Calculated properties

Al2ScYO6 (P-3m1) (+1% equibiaxial strain in (10-10)) was studied in DFT-PBE, where its hole mass (harmonic mean over directions) equals 1.224 m_e, its energy relative to the unstrained cell equals 1.871 meV/atom and its mean in-plane stress, positive in tension equals 2.844 GPa.
La3NbO7 (Cmcm) (+2.4% uniaxial strain along [100], other dimensions held) was studied in DFT-r2SCAN (remark: doubtful), where its electron effective mass equals 1.51 electron masses.
TaNSe (P21/c) was studied in SevenNet-0 (machine-learned potential) (remark: doubtful: it relaxed to a cell whose proportions differ from the given one's by over 8%), where its lowest optical phonon at the zone centre (negative if imaginary) equals 32.78 cm⁻¹.
Within DFT-PBEsol, delafossite CuScO2 (R-3m) (6 GPa) is found to have a change in volume of -3.875 %.
A sheet of ZrTiS2Se2 (+2% uniaxial strain along a shortest lattice vector, other dimensions held) was studied in DFT-PBEsol, where its energy relative to the unstrained cell equals 2.258 meV/atom and its uniaxial stress, positive in tension equals 1.266 N/m.
Within DFT-PBEsol, ZrSiSe4 (P-4m2) is found to have a lattice constant a of 4.413 Å, a lattice constant c of 6.862 Å, a density of 5.407 g/cm³, a mean distance to the nearest neighbour of 2.541 Å, a shortest distance from Se to its first shell of neighbours of 2.513 Å and a longest distance from Se to its first shell of neighbours of 2.569 Å.
Within HSE06@PBE, Al2GaN3 (Cmc21) (-1.6% equibiaxial strain in (001)) is found to have a calculated band gap of 4.83 eV. Experimentally, Al2GaN3 (alloy, P63mc) has a band gap of 4.87 eV (film, optical transmittance and reflectance).
ordered In0.5Ga0.5Se (P63mc) (-1.5% equibiaxial strain in (0001)) was studied in GW (G0W0 from PBE), where its calculated smallest direct gap equals 1.559 eV.
BiNiSc (F-43m) (in the ScNiSb lattice) was studied in DFT (LDA), where its bulk modulus equals 146 GPa.
ZrGeSi2O8 (C2/m) (+2.4% biaxial strain parallel to (001), zero out-of-plane strain) was studied in GLLB-SC, where its hole mass (harmonic mean over directions) equals 1.796 m_e.
Within DFT-PBEsol, LaCuOSe (P4/nmm) (-1% uniaxial strain along [100]) is found to have a lowest optical phonon at the zone centre (negative if imaginary) of 60.47 cm⁻¹, a mean electronic relative permittivity of 8.272 and a long-wavelength refractive index (mean over directions) of 2.876.
Within DFT-PBE, NiAuFe2 (P2/m) is found to have a formation energy of 0.15 eV per atom.
Within DFT (LDA), ZnC2S4 (P21/c) (-1.5% uniaxial strain along [001], other dimensions held) is found to have a density of states within about 0.4 eV of the Fermi level of 0.254 states/eV per atom.
Within DFT-PBEsol, B2 NiAl (Pm-3m) is found to have a density of states within about 0.2 eV of the Fermi level of 0.414 states/eV per atom, a mean Fermi velocity of 7.344 10⁵ m/s, a shear modulus (Hill average) of 77.81 GPa, a Young's modulus (Hill average) of 203.1 GPa, an elastic constant C11 of 222.9 GPa and an elastic constant C12 of 149.3 GPa. As measured, it has a shear modulus of 71.5 GPa (polycrystal, 295 K), a Young's modulus of 206 GPa (B2), a C11 of 204.6 GPa (single crystal) and a C12 of 143.2 GPa (B2).
ZnSnN2 (R3m) was studied in DFT-PBE (remark: without LO-TO splitting), where its highest zone-center phonon equals 602 cm⁻¹.
cubic disilver oxide was studied in BLYP, where its calculated band gap equals 0.00 eV. Experimentally, it has a band gap of 1.2 eV (300 K).